Calculated properties

LaIrSb (P6$_{3}$/mmc, no. 194) | PBEsol | volume per atom 24.0 Å³/atom
MnSTe (F-43m, no. 216) | PET-OMat-S (machine-learned potential) | volume per atom 19.4 Å³/atom
Ag$_{2}$MnPbSe$_{4}$ (I-42m, no. 121) | PBEsol (remark: doubtful: it relaxed to a cell whose proportions differ from the given one's by over 8%) | volume per atom 26.3 Å³/atom
Si$_{2}$GeSn (Cm, no. 8), uniaxial strain ε = -1.5% along [010] | HSE06 | volume per atom 24.8 Å³/atom
TaPd2 (Immm), +1.2% biaxial strain in the (001) plane | PBEsol | volume per atom 15.5 Å³/atom [experiment: unstrained TaPd2 (Immm): volume 15.36 Å³/atom (diffraction)]
monoclinic hafnium molybdate (C2/c, no. 15), under biaxial strain of +1% in the (001) plane | PET-MAD-S 1.6 (machine-learned potential) | volume per atom 13.0 Å³/atom
HfZr$_{3}$Cu$_{2}$ (P4mm, no. 99) | PBEsol | volume per atom 18.5 Å³/atom
BaPtZn$_{2}$Si (I4mm, no. 107) | BLYP | volume per atom 22.7 Å³/atom